crystal & symmetry & measured & theory & volume [Å³/atom] \\
\hline
Sr$_{2}$Rh$_{2}$Zn & P$\bar{3}$m1, trigonal & - & r2SCAN+rVV10 & 29.4 \\
MnNi$_{3}$ & I4/mmm, tetragonal & MnNi3 (Pm-3m): volume = 11.60 Å³/atom (diffraction) & r²SCAN & 11.2 \\
Sc$_{2}$CrMo$_{2}$O$_{12}$ & Fmm2, orthorhombic & - & r2SCAN+rVV10 & 13.9 \\
PbHg$_{10}$Ge$_{4}$Te$_{20}$ & I$\bar{4}$, tetragonal & - & r²SCAN & 34.1 \\